DFT-r2SCAN run on Te₃SeO₈ (space group P1̄) finished: high-frequency dielectric constant ε∞ (r2SCAN) = 4.73
DFT-r2SCAN run on ThPt2Zn4 (space group P42/mnm) finished: compression modulus = 129 GPa
DFT-r2SCAN run on Sr₂RhC₂ (space group P3̄m1) finished: highest zone-centre vibrational wavenumber excluding the longitudinal-optical (LO) shift = 1575 1/cm
r2SCAN+rVV10 run on Mg₂In₂Te₅ (223̄) surface (space group C2) finished: surface formation energy = 0.48 J m⁻²
DFT-r2SCAN run on Ta₄GaC₃ (0001) surface (space group P6₃/mmc) finished: surface formation energy = 2.39 J m⁻²
DFT-r2SCAN run on PtPb₂ (100) surface (space group I4/mcm) finished: surface formation energy = 0.35 J m⁻²
DFT-r2SCAN run on Na₃AlAs₂ (space group Ibam) finished: volumetric mass density = 2.82 g/cm³, formation energy ΔEcp relative to the most competing phases = -42 meV/atom, cohesive energy of the solid = 2.76 eV/atom; vs experiment: density 2.8 g/cm³ (orthorhombic, calculated from lattice parameters, X-ray)
DFT-r2SCAN run on Sc₃Ir (space group Pnma) finished: V/N = 21.4 Å^3/atom
DFT-r2SCAN run on n = 3 Ruddlesden–Popper Sr₄Ti₃O₁₀, Cl at an interstitial site finished: M_tot(host cell + one Cl atom) − M_tot(host cell) = 1 μ_B
r2SCAN+rVV10 run on silicon(IV) fluoride (space group I4̄3m) finished: shear modulus G = 6 GPa, elastic modulus (E) = 15 GPa
DFT-r2SCAN run on La3PtSi3 (space group Imm2) finished: compression modulus = 75 GPa
r2SCAN+rVV10 run on Na₂Pb₃I₈ (space group C2/m) finished: shear modulus G = 6 GPa, elastic modulus (E) = 15 GPa
DFT-r2SCAN run on monoclinic Cr₃S₄ (201̄) surface finished: electron work function = 4.73 eV
r2SCAN+rVV10 run on SrCaLaBiO₆ (space group Pc) finished: compression modulus = 123 GPa
r2SCAN, against HSE06's band edges run on Al₂SiTe (space group I4̄2d), Mn on the Al site finished: acceptor ionization energy ΔEA from the valence band edge = 0.51 eV, trap depth of the deepest defect level, relative to the nearest band edge = 0.51 eV
HSE06+D3 run on CuGa₂AsSe₂ (space group I4̄m2) finished: V/N = 21.5 Å^3/atom
DFT-HSE06 run on Sr₂CaTi₃O₉ (space group P4/mmm) finished: computed energy band gap = 3.36 eV
DFT-PBEsol run on Ti₃NbAl₂C₂ (space group P3m1) finished: shear modulus G = 122 GPa, elastic modulus (E) = 291 GPa
r2SCAN+rVV10 run on rhombohedral perovskite LaCuO₃ finished: elongation ratio of the Wulff shape = 1, flatness of the minimum-surface-energy crystal shape = 1.004, area fraction of the dominant facet family in the Wulff shape = 45 %, Wulff-shape surface energy Σγ_hkl A_hkl/ΣA_hkl = 1.48 J m⁻², nanoparticle formation energy (size 5 nm) = -2.203 eV/atom, sphericity (Wulff construction) = 0.92
r2SCAN+rVV10 run on Sn₅SbTe₄ (space group I4/mmm) finished: shear modulus G = 26 GPa, elastic modulus (E) = 66 GPa
DFT-r2SCAN run on hexagonal terbium manganite finished: V/N = 12.5 Å^3/atom; vs experiment: TbMnO3 (Pnma): volume 11.43 Å³/atom (diffraction)
revTPSS run on MnNi₅ (space group Cmmm) finished: V/N = 10.7 Å^3/atom
r2SCAN+rVV10 run on ScInTe₃ (space group R3m) finished: volumetric mass density = 5.44 g/cm³, formation energy ΔEcp relative to the most competing phases = 12 meV/atom, cohesive energy of the solid = 3.77 eV/atom
DFT-HSE06 run on SrCd₂P₂ (space group P3̄m1) finished: Nv*K* for holes (HSE06) = 1.1, smallest eigenvalue of the HSE06 hole effective mass tensor = 0.41 m_0, HSE06 hole effective mass along the heaviest direction = 0.68 m_0, minimum same-k energy spacing between the topmost valence band and the next near the valence band maximum in HSE06 = 0.04 eV, assured p-type complexity factor at the HSE06 level = 1.1, assured hole density-of-states effective mass (HSE06) = 0.51 m_0
DFT-r2SCAN run on CuCd₂GaSe₄ (space group I4̄2m) finished: V/N = 25.1 Å^3/atom
DD-r2SCANH with spin-orbit coupling run on Cs₂Ba₂(CO₃)₃ (space group I2₁3) finished: computed energy band gap = 8.62 eV
DFT-r2SCAN run on CuPt-ordered Ga₀.₅Al₀.₅As (space group R3m) finished: ionisation energy of a hydrogen-like donor = 9.3 meV, donor Bohr radius = 65.5 Å, static dielectric constant for point-charge screening = 11.8
DFT-r2SCAN run on La₂Ir₅B₄ (space group Fmmm) finished: compression modulus = 218 GPa
DFT-HSE06 run on chalcopyrite silver indium disulfide (space group I4̄2d) finished: computed Eg^dir = 1.47 eV, computed electronic band gap Eg with SOC included = 1.47 eV; vs experiment: band gap 1.9 eV (chalcopyrite), band gap 1.9 eV (chalcopyrite, direct, at unspecified low temperature, electroreflectance)
DFT-r2SCAN run on Bi₃RuNb₁₂O₃₆ (space group P1) finished: computed energy band gap = 1.39 eV
the RPA on formation and cohesion (on r2SCAN's orbitals) run on scheelite-type lead tungsten oxide finished: E_f (RPA) = -2.00 eV/atom, cohesive energy in the random-phase approximation = 5.54 eV/atom; vs experiment: formation enthalpy -1121 kJ/mol (298 K, Kubaschewski's thermochemical tables)
RPBE run on Pd₄ZnSi (114) surface (space group Pnma) finished: electron work function = 4.62 eV